{"formula": "θ-Ga2Cu", "case": "+4.5% biaxial strain in the (001) plane", "xc": "PBE+D3(BJ)", "remark": "doubtful", "average Fermi velocity [10⁵ m/s]": 10.19, "E_strain [meV/atom]": 21.89}
{"formula": "hexagonal silicon", "sg": "P63/mmc, No. 194", "xc": "GGA-PBEsol", "remark": "doubtful", "average Fermi velocity [10⁵ m/s]": 14.46}
{"formula": "tetragonal NiCu2", "sg": "I4/mmm, No. 139", "xc": "WC", "average Fermi velocity [10⁵ m/s]": 4.374}
{"formula": "L11 CuNi", "xc": "GGA-PBEsol", "average Fermi velocity [10⁵ m/s]": 3.507, "structural energy difference relative to the P4/nmm form [meV/atom]": -5.60}
{"formula": "hexagonal Al2CuNi", "sg": "P-6m2, No. 187", "case": "on the lattice of AgCuAl2", "xc": "RPBE", "remark": "doubtful", "average Fermi velocity [10⁵ m/s]": 5.538}
{"formula": "tetragonal CuAl2", "sg": "P4/mmm, No. 123", "xc": "RPBE", "remark": "doubtful", "average Fermi velocity [10⁵ m/s]": 9.878}
{"formula": "CsCl-type indium monoselenide", "sg": "Pm-3m, No. 221", "xc": "DFT-LDA", "average Fermi velocity [10⁵ m/s]": 7.649}
{"formula": "B1 iron(II) oxide", "case": "+2% biaxial strain in the (001) plane", "xc": "DFT-LDA", "average Fermi velocity [10⁵ m/s]": 3.069, "maximum local spin moment [μ_B]": 3.401, "E_strain [meV/atom]": 3.359, "mean in-plane normal stress in the tension-positive convention [GPa]": 3.603, "measured": "FeO (Fm-3m): ordered moment 4.03 μB (for Fe, for the composition Fe₀.₉₉O, at 8 K, by neutron diffraction, on a powder)"}
{"formula": "rhombohedral PbSiSb2", "sg": "R3m, No. 160", "case": "at 2 GPa", "xc": "DFT-LDA", "average Fermi velocity [10⁵ m/s]": 9.271}
{"formula": "PtCu3", "sg": "Pm-3m", "xc": "GGA-PBEsol", "remark": "doubtful", "average Fermi velocity [10⁵ m/s]": 5.909}
{"formula": "hexagonal hafnium nitride", "sg": "P63/mmc, No. 194", "xc": "PW91", "remark": "doubtful", "average Fermi velocity [10⁵ m/s]": 5.028}
{"formula": "orthorhombic Hf2SiGe", "sg": "Pmmm, No. 47", "case": "on the lattice of Ti2SiGe", "xc": "DFT-LDA", "remark": "doubtful", "average Fermi velocity [10⁵ m/s]": 6.129}
{"formula": "rhombohedral CoCdO2", "sg": "R-3m, No. 166", "xc": "GGA-PBE", "average Fermi velocity [10⁵ m/s]": 0.956, "spin polarization around the Fermi energy [%]": -98.49, "maximum local spin moment [μ_B]": 2.585}
{"formula": "cubic NiAu3", "sg": "Pm-3m, No. 221", "case": "on the lattice of Pt3Ni", "xc": "GGA-PBEsol", "average Fermi velocity [10⁵ m/s]": 6.172, "maximum local spin moment [μ_B]": 0.000}
{"formula": "hexagonal InCu", "sg": "P-6m2, No. 187", "xc": "r2SCAN meta-GGA", "remark": "doubtful", "average Fermi velocity [10⁵ m/s]": 10.52}
{"formula": "orthorhombic NiPtCoFe", "sg": "Pmmm, No. 47", "case": "+2% uniaxial strain along [010], other dimensions held", "xc": "GGA-PBEsol", "remark": "doubtful", "average Fermi velocity [10⁵ m/s]": 3.404, "E_strain [meV/atom]": 4.524}
{"formula": "rhombohedral MnFeSSe", "sg": "R3m, No. 160", "xc": "GGA-PBEsol", "average Fermi velocity [10⁵ m/s]": 3.066, "maximum local spin moment [μ_B]": 3.333}
{"formula": "SiGe", "sg": "P63/mmc", "xc": "DFT-LDA", "average Fermi velocity [10⁵ m/s]": 11.80, "structural energy difference relative to the R-3m form [meV/atom]": 273.4}
{"formula": "Heusler Co2FeSi", "case": "+1% biaxial strain in the (001) plane", "xc": "WC", "average Fermi velocity [10⁵ m/s]": 2.566, "maximum local spin moment [μ_B]": 2.699, "measured": "unstrained Co2FeSi (L2_1 full Heusler, Fm-3m): ordered moment 2.6 μB (for Fe, 300 K, XMCD at L2)"}
{"formula": "L12 Pd3Ti", "xc": "GGA-PBEsol", "average Fermi velocity [10⁵ m/s]": 2.579}
{"formula": "FeSi", "sg": "Pm-3m", "xc": "DFT-LDA", "average Fermi velocity [10⁵ m/s]": 2.505}
{"formula": "B2 IrAl", "sg": "Pm-3m, No. 221", "case": "on the lattice of AlCu", "xc": "DFT-LDA", "average Fermi velocity [10⁵ m/s]": 5.187}
{"formula": "rhombohedral nickel trialuminide", "sg": "R-3m, No. 166", "case": "+1.5% biaxial strain in the (0001) plane, other dimensions held", "xc": "rev-vdW-DF2", "remark": "doubtful", "average Fermi velocity [10⁵ m/s]": 6.508}
{"formula": "Co2OS", "sg": "P-6m2", "case": "at 5 GPa", "xc": "GGA-PBEsol", "average Fermi velocity [10⁵ m/s]": 1.941}